Calculated properties

Q: What does DFT (r2SCAN) give for Bi_Si (site 3 of 3) in calcium platinum palladium silicide (Ca2PtPd3Si4) (#21) (1 in 12)?
A: The lattice parameter along the a axis is 5.907 angstrom, the unit-cell edge length b is 5.942 angstrom, the unit-cell edge length c is 10.22 angstrom, the average nearest-neighbor distance at the 5-coordinate dopant site is 2.799 angstrom and the lattice volume change on a per-atom basis is 3.187 %.

Q: What does DFT (PBEsol) give for As_Se (3-fold site) in GaSeS (#1) (8.33% As)?
A: The lattice parameter along the a axis is 3.717 angstrom, the unit-cell edge length b is 5.770 angstrom, the unit-cell edge length c is 6.936 angstrom, the average nearest-neighbor distance at the 3-coordinate dopant site is 2.419 angstrom and the lattice volume change on a per-atom basis is 1.573 %.

Q: What does DFT (r2SCAN) give for O_N in a sheet of zirconium nitride chloride (1 in 8)?
A: The lattice parameter along the a axis is 3.561 angstrom, the unit-cell edge length b is 4.150 angstrom, the z_max − z_min of the atomic positions is 5.603 angstrom, the average nearest-neighbor distance at the 4-coordinate dopant site is 2.201 angstrom and the per-atom area change ΔA/A0 is 1.097 %.

Q: What does DFT (r2SCAN) give for In_Ge (site 1 of 3) in calcium iridium nickel germanide (Ca2Ir3NiGe4) (#21) (1 in 12)?
A: The lattice parameter along the a axis is 5.863 angstrom, the unit-cell edge length b is 5.859 angstrom, the unit-cell edge length c is 10.40 angstrom, the average nearest-neighbor distance at the 4-coordinate dopant site is 2.637 angstrom and the lattice volume change on a per-atom basis is 1.257 %.

Q: What does DFT (r2SCAN) give for B substituting for C (site 3 of 4) in ZrTi5C6 (P4/mmm) (1 in 24)?
A: The lattice parameter along the a axis is 3.126 angstrom, the unit-cell edge length c is 13.18 angstrom, the average nearest-neighbor distance at the 6-coordinate dopant site is 2.269 angstrom and the lattice volume change on a per-atom basis is 0.447 %.

Q: What does DFT (r2SCAN) give for niobium gallium carbide (#166)?
A: The lattice parameter along the a axis is 3.148 angstrom, the unit-cell edge length c is 20.41 angstrom, the crystallographic density Dx is 7.607 g/cm^3, the average nearest-neighbor distance is 2.347 angstrom and the shortest interatomic distance is 2.178 angstrom.
In the lab, Nb2GaC (P63/mmc) shows a density of 7.73 g/cm³ (theoretical density from lattice parameters).

Q: What does DFT (r2SCAN) give for Zr_Hf (8-fold site) in Hf-Ir compound Hf5Ir3 (#193) (1 in 20)?
A: The lattice parameter along the a axis is 7.946 angstrom, the unit-cell edge length c is 5.505 angstrom, the average nearest-neighbor distance at the 8-coordinate dopant site is 2.791 angstrom and the lattice volume change on a per-atom basis is 0.087 %.

Task: estimate the DFT (r2SCAN) result for chalcopyrite MgSiAs2 (I-42d).
Answer: lattice parameter along the a axis 5.919 angstrom and unit-cell edge length c 10.68 angstrom
In the lab, it shows a = 5.908, c = 10.6 Å.

Q: What does DFT (r2SCAN) give for Bi_S in K2SCl6 (#12) (1 in 4)?
A: The lattice parameter along the a axis is 12.18 angstrom, the unit-cell edge length b is 6.906 angstrom, the unit-cell edge length c is 6.910 angstrom, the average nearest-neighbor distance at the 6-coordinate dopant site is 2.600 angstrom and the lattice volume change on a per-atom basis is 4.167 %.

Task: estimate the DFT (PBEsol) result for a thin film exposing the (100) face of Sc-Ni-Sn compound ScNiSn (about 10 Å thick).
Answer: lattice parameter along the a axis 4.318 angstrom, unit-cell edge length b 7.411 angstrom, average nearest-neighbor distance 2.569 angstrom and z_max − z_min of the atomic positions 9.850 angstrom

Q: What does DFT (r2SCAN) give for Se_S (next to 2 In, 3 Na and 1 Tl) in sodium thallium indium sulfide (Na2TlInS4) (#10) (1 in 16)?
A: The lattice parameter along the a axis is 6.729 angstrom, the unit-cell edge length b is 3.882 angstrom, the unit-cell edge length c is 7.045 angstrom, the average nearest-neighbor distance at the 6-coordinate dopant site is 2.856 angstrom and the lattice volume change on a per-atom basis is 0.904 %.

Q: What does DFT (r2SCAN) give for Sc_Zn in chalcopyrite zinc tin arsenide (#122) (1 in 8)?
A: The lattice parameter along the a axis is 5.917 angstrom, the unit-cell edge length c is 11.84 angstrom, the average nearest-neighbor distance at the 4-coordinate dopant site is 2.620 angstrom and the lattice volume change on a per-atom basis is 2.372 %.